{"formula": "Hf2TiInN", "sg": "P4/mmm", "case": "neutral N vacancy, 30-atom cell", "xc": "DFT-r2SCAN", "remark": "doubtful: the moment doesn't fit the electron count, so bands are partly filled on this k-mesh", "net magnetic moment of the simulation cell (spin only) [μ_B]": 1.326, "maximum atom-resolved spin moment [μ_B]": 0.632}
{"formula": "Ir2Rh2Zn2AlIn", "sg": "No. 111", "xc": "MACE-MPA-0 (machine-learned potential)", "isotropic shear modulus μ (Hill approximation) [GPa]": 78.24, "Hill-averaged Young's modulus [GPa]": 204.8, "maximum zone-centre vibrational frequency of the computational cell [cm^-1]": 293.8, "mixing enthalpy with respect to P-43m IrRhZnAl and P-43m IrRhZnIn [meV per atom]": 27.41, "ν_VRH": 0.309, "polycrystalline longitudinal sound velocity [km s⁻¹]": 4.810}
{"formula": "post-perovskite MgGeO3", "sg": "Cmcm", "xc": "DFT-HSE06", "average volume per atom [Å^3/atom]": 9.1, "measured": "MgGeO3 (C2/c): volume 10.88 Å³/atom (293 K, diffraction)"}
{"formula": "MgRh4Zn2In", "sg": "No. 123", "xc": "DFT-HSE06", "density of electronic states g(E) within roughly 0.4 eV on either side of the Fermi level [states/eV per atom]": 0.326}
{"formula": "Sc3Se", "sg": "No. 1", "case": "neutral vacant Sc site (13-fold site), 32-atom cell", "xc": "DFT-HSE06", "density of electronic states g(E) within roughly 0.4 eV on either side of the Fermi level [states/eV per atom]": 0.782}
{"formula": "TaNi5", "sg": "Cmmm", "case": "(100) surface, 5.4 Å film", "xc": "DFT-r2SCAN", "surface energy [J m-2]": 2.74}
{"formula": "Fe6SiGe", "sg": "No. 123", "xc": "DFT-PBEsol", "average volume per atom [Å^3/atom]": 10.9}
{"formula": "Pd7Ge", "sg": "Fm-3m", "xc": "DFT-r2SCAN", "cell parameter a [angstrom]": 7.809}
{"formula": "Sn3PO4F3", "sg": "No. 146", "xc": "DFT-HSE06", "calculated maximum gap around the Fermi energy [eV]": 4.922, "calculated energy gap between occupied and unoccupied states [eV]": 4.922, "measured": "band gap 4.31 eV (powder, 295 K, diffuse reflectance)"}
{"formula": "La2Zr2O7 pyrochlore", "case": "Gd-for-La substitution, 1 in 8", "xc": "DFT-HSE06", "calculated maximum gap around the Fermi energy [eV]": 5.364, "calculated energy gap between occupied and unoccupied states [eV]": 5.364, "net magnetic moment of the simulation cell (spin only) [μ_B]": 7, "maximum atom-resolved spin moment [μ_B]": 6.921}
{"formula": "La2NiGa8", "sg": "Cmmm", "case": "Al substituting for Ga (site 2 of 3), 1 in 24", "xc": "DFT-r2SCAN", "remark": "doubtful: the cells may differ in a second way, such as a distortion that only some of them made, so their differences needn't come from the stated change", "substitution energy [eV]": 0.17}
{"formula": "Ta5Ge", "sg": "Cmmm", "xc": "DFT-PBEsol", "calculated VBM–CBM gap [eV]": 0.00}
{"formula": "Fe2CoAl", "sg": "Pmmm", "case": "Zn substituting for Al, 1 in 8", "xc": "DFT-PBEsol", "density of electronic states g(E) within roughly 0.4 eV on either side of the Fermi level [states/eV per atom]": 0.848, "spin polarization near E_F [%]": -14.39, "net magnetic moment of the simulation cell (spin only) [μ_B]": 37.5, "maximum atom-resolved spin moment [μ_B]": 2.483}
{"formula": "Ga8TeSe4S3", "sg": "P3m1", "case": "Sn substituting for Ga (site 1 of 8), 1 in 24", "xc": "DD-r2SCANH", "remark": "doubtful", "calculated maximum gap around the Fermi energy [eV]": 0.769, "calculated energy gap between occupied and unoccupied states [eV]": 0.769, "net magnetic moment of the simulation cell (spin only) [μ_B]": 1, "maximum atom-resolved spin moment [μ_B]": 0.189}
{"formula": "Hf2Sn2PtSe10", "case": "nanosheet", "xc": "mTASK", "electron affinity [eV]": 4.47}
{"formula": "Sc4TiN4", "sg": "I4/m", "xc": "WC", "remark": "doubtful: it includes the strain energy of another functional's geometry", "enthalpy of formation [eV per atom]": -2.07}